Computed values

zinc-blende CdS
functional: PBE0
calculated direct gap E_g,dir: 2.487 eV
lab value: band gap = 2.4 eV (zincblende, 300 K, direct)

rhombohedral LaInSeTe (space group R3m), fixed LaInSTe cell
functional: HSE06@PBE
calculated direct gap E_g,dir: 1.635 eV

M'-YTaO4 (space group P2/c), at p = 2.5 GPa
functional: PBE0@PBE
calculated direct gap E_g,dir: 7.039 eV
lab value: YTaO4 (C2/c) at ambient pressure: band gap = 5.0 eV (transmittance)

orthorhombic barium strontium titanium oxide BaSrTi2O6 (space group Imm2), under biaxial strain of +2.4% in the (010) plane
functional: GGA-PBE
calculated direct gap E_g,dir: 2.435 eV
lab value: BaSrTi2O6 (alloy, Pm-3m): smallest direct gap = 3.96 eV (film, optical transmittance)

wurtzite GaN (space group P63mc), under biaxial strain of +3.6% in the (0001) plane
functional: HSE06@PBE
calculated direct gap E_g,dir: 2.383 eV
lab value: unstrained GaN (wurtzite, P63mc): band gap = 3.5 eV

trigonal scandium yttrium aluminum nitride ScYAlN3 (space group P3m1)
functional: HSEsol
calculated direct gap E_g,dir: 2.520 eV

orthorhombic cesium silver chloride CsAgCl2 (space group Cmcm)
functional: HSE06
calculated direct gap E_g,dir: 4.113 eV

HfSnO4 (space group P-3m1), -2% biaxial strain in the (0001) plane
functional: GW (G0W0@PBE)
calculated direct gap E_g,dir: 4.347 eV

monoclinic Cd4ZnSeS4 (space group Cm), under uniaxial strain of -2.4% in the [010] direction
functional: HSE06@PBE
calculated direct gap E_g,dir: 1.842 eV

triclinic indium aluminum gallium selenide In2AlGaSe6 (space group P1), fixed In2AlGaS6 cell
functional: GGA-PBEsol
calculated direct gap E_g,dir: 0.610 eV

Tl2ClI, freestanding sheet, +6% in-plane biaxial strain
functional: rSCAN
calculated direct gap E_g,dir: 2.906 eV

trigonal Cd2BeS2Se (space group P3m1)
functional: GW (G0W0@PBE)
calculated direct gap E_g,dir: 1.647 eV

GaAlN2 (space group P3m1), +1% uniaxial strain along [0001]
functional: HSE06@PBE
calculated direct gap E_g,dir: 3.999 eV

trigonal WMoSSe3 (space group P3m1), under biaxial strain of -1.5% in the (0001) plane
functional: vdW-DF-C09
calculated direct gap E_g,dir: 1.495 eV

w-BN
functional: HSE06@PBE
calculated direct gap E_g,dir: 9.943 eV
lab value: BN (hexagonal (layered), P63/mmc): smallest direct gap = 6.42 eV (film, 300 K, photocurrent excitation spectroscopy)

tetragonal mercury bromide HgBr2 (space group P42/nmc), under biaxial strain of -1% in the (001) plane
functional: TASK
calculated direct gap E_g,dir: 2.528 eV
lab value: unstrained HgBr2 (Cmc21): band gap = 3.3 eV